First-principles data

BiCu₃O₆ (Cmmm, orthorhombic) was studied in r²SCAN, with independent particles, where its film extinction coefficient at 248 nm equals 1.01 and its thin-film refractive index (n) at λ = 248 nm equals 1.68.
LaMoO₄ (P2₁/c, monoclinic) was studied in r²SCAN+rVV10, where its total magnetic moment per atom equals 0.00 μB/atom.
Within phonons alone in r²SCAN, at 300 K, LiEr₆S₈ (Fm3̄m, cubic) is found to have an electronic mean free path ℓ at T = 300 K calculated with r²SCAN of 10.8 nm.
LaRuSi (P4/nmm) was studied in phonons alone in r²SCAN, at 300 K, where its electronic mean free path ℓ at T = 300 K from r²SCAN, with any spin–orbit coupling correction included equals 3.1 nm and its phonon-limited electrical resistivity at 300 K equals 53.08 micro-ohm cm.
Within r²SCAN+rVV10, ScAsS (P4/nmm, tetragonal) is found to have a ρ of 4.67 g cm⁻³, a decomposition energy ΔE_d (compound minus competing phases) of 31 meV/atom, a cohesive energy of 5.01 eV/atom and a DOS(E_F) of 0.08 per eV per atom.
Within r²SCAN, AlB2-type MgB₂ is found to have a shear modulus G of 128 GPa and a modulus of elasticity of 300 GPa. In experiments on MgB2 (P6/mmm), the shear modulus is 115.3 GPa (ceramic, resonant ultrasound spectroscopy) and the Young's modulus is 272.5 GPa (ceramic, resonant ultrasound spectroscopy).
Ag₂HgSiS₄ (I4̄2m, tetragonal) was studied in r²SCAN+rVV10, where its ρ equals 5.39 g cm⁻³, its decomposition energy ΔE_d (compound minus competing phases) equals 11 meV/atom and its cohesive energy equals 3.43 eV/atom.
Within r²SCAN+rVV10, the (301) surface of Hf₃Si₂ (P4/mbm, tetragonal) is found to have a surface energy of 2.57 J/m2.
Th2Se5 (Pbcn) (temperature: 600, carriers: holes, doping: 19) was studied in r²SCAN's bands with HSE06's correction to the gap (with spin-orbit coupling), where its calculated band gap with SOC equals 1.28 eV.
Ba2Cu3VS6 (C2/c) was studied in r²SCAN+rVV10, where its total magnetic moment per atom equals 0.00 μB/atom.
Ni₂Ir (Cmcm, orthorhombic) was studied in r²SCAN, quasi-harmonic to first order, where its direction-averaged linear expansion coefficient α_L(300 K) computed with the r2SCAN functional equals 9.91 ×10⁻⁶ K⁻¹, its r²SCAN mean coefficient of linear thermal expansion (CLTE) between 300 and 1000 K equals 10.2 ×10⁻⁶ K⁻¹, its r2SCAN Grüneisen parameter γ at 300 K equals 2.03 and its α_V B_T (300 K, r²SCAN) equals 6.83 MPa/K.
Within r²SCAN, Hf₂ZrGaC (Cmcm, orthorhombic) is found to have a ρ of 10.22 g cm⁻³, a decomposition energy ΔE_d (compound minus competing phases) of 3 meV/atom, a cohesive energy of 6.55 eV/atom and a DOS(E_F) of 0.50 per eV per atom.